Compound & Symmetry & Case & Method & Remark & Result & experiment \\
\hline
TiV2RuN2 & Imm2 & - & r2SCAN & - & resistivity ρ at 300 K 83.8 micro-ohm cm & - \\
ScGa$_2$N$_3$ & Immm, #71 & - & r2SCANh & - & computed minimum direct band gap 2.888 eV & - \\
Cd$_5$S$_2$Se$_2$Te & R3m, #160 & - & r2SCAN & - & lowest zone-centre optic mode frequency (negative when imaginary) 22.21 cm⁻¹ & - \\
InAl$_6$N$_7$ & R3m, #160 & +1% uniaxial strain along [0001], other dimensions held & r2SCAN & - & mean nearest-neighbour distance 1.909 Å; min. Al–1NN distance 1.868 Å; longest Al bond length in the first coordination shell 1.924 Å & - \\
Mg2In2O5 & R3m & +3% uniaxial strain along [0001] & optB86b-vdW & - & computed minimum direct band gap 1.690 eV & - \\
LiTiPdGa & F-43m, #216 & - & PBEsol & - & average electron effective mass 2.44 m_0 & - \\
stannite Cu$_2$CdSiTe$_4$ & I-42m, #121 & - & PBEsol & - & G$_H$ 22.83 GPa; Hill-averaged Young's modulus 60.28 GPa; second-order elastic constant C$_{11}$ 76.00 GPa; second-order elastic constant C$_{12}$ 46.82 GPa; second-order elastic constant C$_{13}$ 46.36 GPa & - \\
CuAuC8N6 & Cm & - & rVV10 & doubtful: it relaxed to a cell whose proportions differ from the given one's by over 8% & E$_f$ 0.40 eV atom⁻¹ & - \\
MgLa$_2$SiO$_6$ & I4/m, #87 & +2.4% biaxial strain in the (001) plane & PBEsol+D3(BJ) & - & cell volume per atom 11.1 Å^3/atom & - \\
potassium fluoride & Fm-3m, #225 & -1.6% biaxial strain in the (111) plane & r2SCAN & - & E$_{strained}$ − E$_{unstrained}$ 2.007 meV/atom; half-trace of the in-plane stress tensor (compression negative) -0.844 GPa & - \\
Cu$_2$MnSiSe$_2$Te$_2$ & Fmm2, #42 & - & PET-OMat-S+D3(BJ) (machine-learned potential) & - & G$_H$ 20.60 GPa; Hill-averaged Young's modulus 55.66 GPa; Poisson's ratio (Voigt–Reuss–Hill average) 0.351; longitudinal wave speed c$_L$ in a polycrystal 4.043 km/s; transverse sound velocity v$_t$ of the polycrystalline aggregate 1.935 km/s; θ$_D$ from elastic constants 226.1 K & - \\
InGaSSe & P6$_3$mc, #186 & - & SG4 & - & average electron effective mass 0.16 m_0 & - \\
Sr$_2$Zn$_2$In$_2$GaSn$_3$ & C2, #5 & - & r2SCAN+rVV10 & - & E$_f$ -0.38 eV atom⁻¹ & - \\
MnIn & P6/mmm, #191 & +2% uniaxial strain along [11-20], other dimensions held & optB86b-vdW & - & electronic density of states near the Fermi level (within about 0.2 eV) 1.231 states/eV per atom; electron spin polarization in an energy window around E$_F$ -53.76 %; largest single-site spin moment (m$_{max}$) 3.230 Bohr magnetons & - \\
SnSTe & P6$_3$mc, #186 & - & mBEEF & - & electronic density of states near the Fermi level (within about 0.2 eV) 0.191 states/eV per atom & - \\
L10 iron platinum & P4/mmm, #123 & +2% uniaxial strain along [100] & PBEsol & - & cell volume per atom 13.5 Å^3/atom & unstrained FePt (P4/mmm): volume = 13.80 Å³/atom (diffraction) \\
Ba$_2$CuO$_2$Br & R-3m, #166 & - & r2SCAN & - & E$_f$ -2.32 eV atom⁻¹ & - \\
SnHg3S4 & P-43m & - & HSE06 & - & computed minimum direct band gap 1.633 eV & - \\
MnFeCo$_2$Ni$_6$ & Pm, #6 & - & SevenNet-l3i5 (machine-learned potential) & - & cell volume per atom 10.6 Å^3/atom & - \\
BaRhCu$_2$ & R-3m, #166 & - & r2SCAN & - & resistivity ρ at 300 K 15.5 micro-ohm cm & - \\
Mg$_2$SeS & P-4m2, #115 & 3 + 3 superlattice & PBEsol & - & orientation-averaged phonon thermal conductivity at room temperature 10.29 W/mK; lattice thermal conductivity perpendicular to the c axis at room temperature 12.21 W/mK; κ$_L$,c(300 K) 6.453 W/mK; isotropic average of the lattice thermal conductivity tensor at room temperature in the absence of isotopic disorder 10.75 W/mK & - \\
Ag$_2$Au & I4/mmm, #139 & +3% biaxial strain in the (001) plane & HSEsol+SOC & doubtful & E$_{strained}$ − E$_{unstrained}$ 10.20 meV/atom & - \\
NbNiGe & P4/nmm, #129 & - & r2SCAN & - & a-axis lattice constant 3.623 Å; c 6.512 Å; volumetric mass density 8.711 g/cc; mean nearest-neighbour distance 2.466 Å; smallest separation between any nickel atom and another atom 2.366 Å & - \\
TaOsRh2 & C2/m & - & HSE06 & - & electronic density of states near the Fermi level (within about 0.4 eV) 0.489 states/eV per atom & - \\
In$_2$Al$_3$As$_5$ & R3m, #160 & - & revTPSS & - & computed E$_g$ 0.93 eV & - \\
Mg$_2$NiAg & P4/mmm, #123 & - & r2SCAN & - & cell volume per atom 15.8 Å^3/atom & - \\
NaCa$_2$BiO & P4/mmm, #123 & - & SOGGA & - & average electron effective mass 0.11 m_0 & - \\
HfTi$_4$Se$_{10}$ & P-3m1, #164 & - & rVV10 & - & cell volume per atom 23.1 Å^3/atom & - \\
orthorhombic cesium lead bromide & - & +1.6% uniaxial strain along [010], other dimensions held & PET-MAD-S 1.6 (machine-learned potential) & - & E$_{strained}$ − E$_{unstrained}$ 0.871 meV/atom; σ$_{uniaxial}$ (tensile > 0) 0.448 GPa & - \\
Hf$_3$PbO$_8$ & Immm, #71 & -1% biaxial strain in the (001) plane & rev-vdW-DF2 & - & cell volume per atom 12.7 Å^3/atom & - \\
YMn₂Ga₂C (yttrium manganese gallium carbide) & P4/mmm, No. 123 & -3% axial strain in the [100] direction & PBEsol & - & total magnetic moment per atom 0.29 μB per atom & - \\
BaMnFeP$_2$ & I-4m2, #119 & - & PBEsol+SOC & doubtful: the result may owe much to the strain of another method's geometry & electronic density of states near the Fermi level (within about 0.4 eV) 0.741 states/eV per atom; largest single-site spin moment (m$_{max}$) 2.901 Bohr magnetons & - \\